Simulation summary

Within a Pourbaix diagram (r2SCAN+D4, with tabulated energies of ions and oxides), monoclinic TaSbO3 [C2/m] is found to have a maximum percentage of non-O, non-H atoms lost to dissolution or gas evolution at pH 1 from −0.7 to 0.7 V of 50 %, a volume ratio of oxygen-containing solid products to the parent phase at its least stable potential between −0.7 and 0.7 V at pH 1 of 0.0 and a largest thermodynamic driving force for aqueous decomposition at pH 1 over the −0.7 to 0.7 V potential window of 0.56 eV per atom.
cubic IrAsTe [P213] was studied in a Pourbaix diagram (r2SCAN+rVV10, with tabulated energies of ions and oxides), where its maximum percentage of non-O, non-H atoms lost to dissolution or gas evolution at pH 1 from −0.7 to 0.7 V equals 67 %, its volume ratio of oxygen-containing solid products to the parent phase at its least stable potential between −0.7 and 0.7 V at pH 1 equals 0.0 and its largest thermodynamic driving force for aqueous decomposition at pH 1 over the −0.7 to 0.7 V potential window equals 0.56 eV per atom.
alpha-copper(I) gallium oxide was studied in a Pourbaix diagram (r2SCAN, with tabulated energies of ions and oxides), where its maximum percentage of non-O, non-H atoms lost to dissolution or gas evolution at pH 1 from −0.7 to 0.7 V equals 100 %, its volume ratio of oxygen-containing solid products to the parent phase at its least stable potential between −0.7 and 0.7 V at pH 1 equals 0.0 and its largest thermodynamic driving force for aqueous decomposition at pH 1 over the −0.7 to 0.7 V potential window equals 0.48 eV per atom.